holmium vanadium oxide HoVO4 [I41/a, No. 88] | r²SCAN | average volume per atom 11.6 Å³ per atom [expt.: HoVO4 (I41/amd): volume 12.98 Å³/atom (diffraction)]
potassium sodium titanium oxide KNaTiO3 [C2/c, No. 15] | HSE | computed minimum direct band gap 5.46 eV | computed band gap including spin-orbit coupling 5.44 eV
Ba5Au4Zn [P4/mmm] | r²SCAN | position of the reflectivity dip 410 nm | reflectivity at the dip 11 %
YSc2Ga2 [P4/mbm] | r²SCAN | electric field gradient V_zz at Y 14.9 ×10²¹ V/m² | EFG asymmetry parameter η at the Y site 0.00 | electric field gradient V_zz at Sc -2.51 ×10²¹ V/m² | EFG asymmetry parameter η at the Sc site 0.05 | absolute value of eQV_zz/h at the scandium nucleus 13.3 MHz | highest nuclear quadrupole resonance frequency of scandium 2.86 MHz